Calculated properties

Within GGA-PBEsol, MgZn<sub>2</sub>Se<sub>3</sub> (space group P3m1) (lattice fixed to that of MgZn<sub>2</sub>S<sub>3</sub>) (remark: without LO-TO splitting) is found to have a highest-frequency Γ mode without LO–TO splitting of 406 cm⁻¹.
Within GGA-PBEsol, RhPtAl<sub>2</sub> (space group P4/mmm) ((001) biaxial strain, ε = -0.75%) (remark: without LO-TO splitting) is found to have a highest-frequency Γ mode without LO–TO splitting of 391 cm⁻¹.
Within PW91, CdHgTe<sub>2</sub> (space group P3m1) (under 4 GPa pressure) (remark: without LO-TO splitting) is found to have a highest-frequency Γ mode without LO–TO splitting of 163 cm⁻¹.
Pb<sub>2</sub>CuWSe<sub>6</sub> (space group I4/m) was studied in PET-MAD-S 1.6 (machine-learned potential) (remark: without LO-TO splitting), where its highest-frequency Γ mode without LO–TO splitting equals 251 cm⁻¹.
TiZnCu$_2$S$_4$ (space group I$\bar{4}$2m) was studied in GGA-PBEsol (remark: without LO-TO splitting), where its highest-frequency Γ mode without LO–TO splitting equals 411 cm⁻¹.
Sc<sub>3</sub>In<sub>2</sub>N<sub>5</sub> (space group R-3m) ((0001) biaxial strain, ε = +0.75%) was studied in GGA-PBE (remark: without LO-TO splitting), where its highest-frequency Γ mode without LO–TO splitting equals 595 cm⁻¹.
Within GGA-PBEsol, Rb<sub>2</sub>PdF<sub>6</sub> (space group Fm-3m) ((001) biaxial strain, ε = -2%) (remark: without LO-TO splitting) is found to have a highest-frequency Γ mode without LO–TO splitting of 593 cm⁻¹.
zinc-blende CuCl (space group F-43m) ((110) biaxial strain, ε = +1.5%) was studied in GGA-PBE (remark: without LO-TO splitting), where its highest-frequency Γ mode without LO–TO splitting equals 130 cm⁻¹. As measured, unstrained CuCl (F-43m) has a highest zone-centre phonon of 166 cm⁻¹ (4.2 K, inelastic neutron scattering).
Within MACE-MPA-0 (machine-learned potential), LaBiTe<sub>3</sub> (space group Cmcm) (remark: without LO-TO splitting) is found to have a highest-frequency Γ mode without LO–TO splitting of 144 cm⁻¹.
Within SevenNet-l3i5 (machine-learned potential), Mo<sub>2</sub>NiAl (space group Fm-3m) (under 6 GPa pressure) (remark: without LO-TO splitting) is found to have a highest-frequency Γ mode without LO–TO splitting of 329 cm⁻¹.
trigonal Te (space group P3121) (+2% biaxial strain in the (0001) plane, other dimensions held) was studied in r2SCAN meta-GGA (remark: without LO-TO splitting), where its highest-frequency Γ mode without LO–TO splitting equals 145 cm⁻¹. When unstrained Te (P3221) is measured, the highest zone-centre phonon is 141 cm⁻¹ (Raman at room temperature).
A two-dimensional (2D) nanosheet of PtSe<sub>2</sub> (lattice fixed to that of HfSe<sub>2</sub>) was studied in GGA-PBEsol (remark: without LO-TO splitting), where its highest-frequency Γ mode without LO–TO splitting equals 231 cm⁻¹.
Within SevenNet-0 (machine-learned potential), Sr<sub>2</sub>RuNbO<sub>6</sub> (space group P4/mmm) (remark: without LO-TO splitting) is found to have a highest-frequency Γ mode without LO–TO splitting of 645 cm⁻¹.
Within GGA-PBE, cubic K2SnCl6 (space group Fm-3m) (+2.25% biaxial strain in the (001) plane, other dimensions held) (remark: without LO-TO splitting) is found to have a highest-frequency Γ mode without LO–TO splitting of 290 cm⁻¹. Experimentally, unstrained K2SnCl6 (Fm-3m) has a highest zone-centre phonon of 322 cm⁻¹ (powder, Raman spectroscopy).
wurtzite GaAs (space group P63mc) (+2.4% biaxial strain in the (0001) plane, other dimensions held) was studied in r2SCAN meta-GGA (remark: without LO-TO splitting), where its highest-frequency Γ mode without LO–TO splitting equals 254 cm⁻¹. Experiment gives GaAs (P63mc) a highest zone-centre phonon of 267 cm⁻¹ (nanostructure, Raman scattering at room temperature).
wurtzite GaN (+2% uniaxial strain parallel to [1-100]) was studied in PET-OMat-S (machine-learned potential) (remark: without LO-TO splitting), where its highest-frequency Γ mode without LO–TO splitting equals 663 cm⁻¹. Experiment gives unstrained GaN (P63mc) a highest zone-centre phonon of 692 cm⁻¹ (300 K, inelastic x-ray scattering).